First-principles data

Crystal, Symmetry, System, Method, Remark, Result, experiment
hexagonal BaBrI, P-62m, -, r2SCAN, -, atomic volume 37.7 Å^3/atom, -
tetragonal Y4InSe3, I4/mmm, "(100)-oriented surface, thickness t = 11.6 Å", r2SCAN+rVV10, -, WF 3.32 eV, -
orthorhombic Zr4PN2, Cmcm, "neutral He interstitial defect, 28-site supercell, all Δμ = 0 relative to the elemental phases", BEEF-vdW, doubtful: it includes the strain energy of another functional's geometry, E_form 3.13 eV, -
hexagonal FeIrGa, P-62m, -, PET-OMat-S (machine-learned potential), -, lowest zone-center optical phonon frequency (negative if imaginary) 59.15 cm^-1, -
tetragonal PtIn2, I4/mcm, -, PET-OMat-S (machine-learned potential), -, atomic volume 21.1 Å^3/atom, PtIn2 (Fm-3m): volume = 21.37 Å³/atom (diffraction)
tetragonal Ni2AuIn, P4/mmm, -, PBEsol, "doubtful: the average over energy may be far from the value at the Fermi level itself, and can even change the other way", DOS within ~0.4 eV of EF 0.577 states/eV per atom, -
orthorhombic MgZn2Te3, C2221, "(110)-oriented surface, thickness t = 11.8 Å", HSE06, -, calculated Eg (direct) 2.811 eV, -
monoclinic HfZrTaS6, Cm, -, HSE06+D3(BJ), -, calculated band gap Eg 0.00 eV, -